Calculated properties

- Ag2Ir4MoTi [P-4m2]: HSE06 volume 14.8 Å³ per atom
- C15 ZrFe2 [Fd-3m]: EAM (force field) volume 13.7 Å³ per atom [expt.: volume = 14.83 Å³/atom (diffraction)]
- Ge2IrLiO6 [R3]: PBEsol bulk modulus 162 GPa
- CuAu-type IrNb, -1.6% biaxial strain in the (100) plane: r2SCAN lattice constant c 3.813 Å, density 15.21 g/cm³, mean distance to the nearest neighbour 2.778 Å, shortest distance from Nb to its first shell of neighbours 2.778 Å, longest distance from Nb to its first shell of neighbours 2.900 Å, strain normal to the (100) plane 1.386 % [expt.: unstrained IrNb (L1_0, P4/mmm): density = 15.2 g/cm³; unstrained IrNb (P4/mmm): a = 2.848, c = 3.859 Å (diffraction)]
- AgAlGeO4 [C2]: HSE06 density 4.439 g/cm³, mean distance to the nearest neighbour 1.823 Å, lattice constant a 7.167 Å, lattice constant b 23.55 Å, lattice constant c 5.078 Å, β of the conventional cell 134.7 °
- LaPt2Zn2 [I4/mmm]: vdW-DF2 elastic constant C33 121.6 GPa, elastic constant C44 23.70 GPa, Poisson's ratio (Hill average) 0.384, longitudinal speed of sound in a polycrystal 3.409 km/s, transverse speed of sound in a polycrystal 1.480 km/s, elastic Debye temperature 179.3 K
- CMnN2 [R-3m]: MS2 largest spin moment on one atom 4.411 μB
- Rb3NiO2 [P42/mnm], +0.75% uniaxial strain along [110]: r2SCAN lattice constant a 6.322 Å, lattice constant c 7.242 Å, density 3.983 g/cm³, mean distance to the nearest neighbour 2.303 Å, shortest distance from O to its first shell of neighbours 1.759 Å, longest distance from O to its first shell of neighbours 1.760 Å
- LuMgNi2P2 [P-3m1]: PBEsol+DMFT largest lasting moment of a d shell in the paramagnet 0.049 μB, largest instantaneous moment of a d shell 0.934 μB, mass enhancement of the quasiparticles 1.168
- Co9TiVW [R3m], -3.6% biaxial strain in the (11-20) plane: r2SCAN volume 10.5 Å³ per atom
- Ge2Se6Te [C2/m], +1.6% biaxial strain in the (010) plane: OFR2 density of states within about 0.2 eV of the Fermi level 0.155 states/eV per atom
- GeSi5Sn6 [P3m1]: PBEsol (remark: doubtful: it includes the strain energy of another functional's geometry) energy of formation 0.15 eV per atom
- Ag6Au2Bi [Immm]: r2SCAN lattice constant a 3.093 Å, lattice constant b 8.895 Å, lattice constant c 12.31 Å, density 12.26 g/cm³, mean distance to the nearest neighbour 2.854 Å, shortest distance from Au to its first shell of neighbours 2.914 Å
- RhCo2Cu2Al5 [C2/m]: PBEsol energy of formation -0.44 eV per atom
- Pt2SSeSnTe4 [Cm], +1.5% shear strain between [001] and [010]: HSE06+D3(BJ) computed band gap 0.00 eV
- Ga2MnNi3 [P-3m1], spins up-up-down: OFR2 density of states within about 0.4 eV of the Fermi level 0.600 states/eV per atom, spin polarisation near the Fermi level -10.01 %, largest spin moment on one atom 3.458 μB